First-principles data

formula, space group, case, experiment, theory, remark, result
SrCuMnGe2 (strontium copper manganese germanide), #5, -, -, HSEsol, not the ground state, total magnetic moment per atom 0.76 μB/atom
NaIn2LaP2 (sodium indium lanthanum phosphide), #164, in the NaLi2LaP2 lattice, -, HSE06, -, calculated energy band gap 0.00 eV
BeHg3SeTe3, Amm2, at 3 GPa, -, PBEsol, -, cell volume per atom 28.1 Å^3/atom
Hg3Be3SeTe5, #156, -, -, HSE06, -, calculated energy band gap 0.51 eV
Ni-Au-Cu-Sn compound Ni2AuCuSn4, #162, -, -, PET-OMat-S (machine-learned potential), -, formation energy per atom -0.18 eV/atom
Ti2Cr2N3, I4/mmm, +6.75% shear strain between [110] and [001], -, MS-PBEl, -, DOS within ~0.2 eV of EF 0.601 states/eV per atom
CsBe4Sb3 (cesium beryllium antimonide), #123, -, -, PBEsol, -, cell volume per atom 22.7 Å^3/atom
Hf-Fe-Pd compound HfFePd6, #123, -0.8% biaxial strain parallel to (001), -, PBEsol, -, unit cell dimension a 3.865 Å; length of lattice vector c 7.847 Å; ρ 12.37 g/cm³; average nearest-neighbor distance ⟨dNN⟩ 2.723 Å; d_min(Hf–first shell) 2.733 Å; maximum distance from Hf to its first-shell neighbors 2.788 Å
C16H16N2Se4, #2, in the C16H16N2S4 lattice, -, rVV10, -, calculated energy band gap 1.06 eV
GaCr4Te4Se4, #216, -, -, SevenNet-0 (machine-learned potential), -, formation energy per atom -0.45 eV/atom
Sr2SiO4 (strontium orthosilicate), #139, -, -, r2SCAN, -, cell volume per atom 12.0 Å^3/atom
C12H16Cl2CuN4O2, P-1, -, "volume 10.06 Å³/atom (123 K, diffraction)", rVV10, -, cell volume per atom 9.8 Å^3/atom
Al3Ga4PAs6, #160, -, -, SCAN, -, calculated energy band gap 1.16 eV
Ta-Fe-Ir compound Ta4FeIr3, #139, -, -, r2SCAN, -, DOS within ~0.2 eV of EF 0.851 states/eV per atom; Voigt–Reuss–Hill shear modulus 81.46 GPa; polycrystalline Young's modulus (Hill) 222.8 GPa; stiffness matrix element C11 336.4 GPa; stiffness matrix element C12 261.9 GPa; stiffness matrix element C13 220.7 GPa
C11H17NO3, #1, P = 2 GPa, "C11H17NO3 (P1) at ambient pressure: volume 8.79 Å³/atom (150 K, diffraction)", rVV10, -, cell volume per atom 7.4 Å^3/atom
La-Rh-In compound La2RhIn8, #123, under +0.75% shear between [001] and [110], -, r2SCAN, -, average nearest-neighbor distance ⟨dNN⟩ 3.076 Å; d_min(Rh–first shell) 2.774 Å; maximum distance from Rh to its first-shell neighbors 2.785 Å
Ti2FeN (titanium iron nitride), #194, -, -, PBEsol, -, DOS within ~0.2 eV of EF 0.565 states/eV per atom; DOS spin polarization near EF 11.93 %; maximum site-projected spin moment 0.823 μB; μ_orb of the most magnetic element 0.022 μB; Voigt–Reuss–Hill shear modulus 77.19 GPa; polycrystalline Young's modulus (Hill) 203.5 GPa
Y2ScNbO7 (yttrium scandium niobium oxide), #63, -, -, optPBE-vdW, -, calculated energy band gap 2.90 eV
Np2S5 (neptunium sulfide), #137, -, -, PET-OMat-S (machine-learned potential), -, bulk modulus K 78 GPa
Mg2FeH6 (magnesium iron hydride), #225, under +6.75% shear between [110] and [001], unstrained Mg2FeH6 (Fm-3m): highest zone-centre phonon 1873 cm⁻¹ (Raman and inelastic neutron scattering), PBEsol, without LO-TO splitting, highest-frequency Γ mode without LO–TO splitting 1924 cm^-1
Zr4TiTaN6, Amm2, -, -, SOGGA11, doubtful: it includes the strain energy of another functional's geometry, formation energy per atom -1.64 eV/atom
rock-salt ScSb, Fm-3m, -, volume 25.05 Å³/atom (diffraction), r2SCAN, -, cell volume per atom 25.4 Å^3/atom
Nb2PtS4Se2, #12, -, -, r2SCAN+D3(BJ), -, formation energy per atom -0.98 eV/atom
Cu-Co-Ni compound Cu6CoNi, #187, -, -, PBEsol, -, cell volume per atom 11.0 Å^3/atom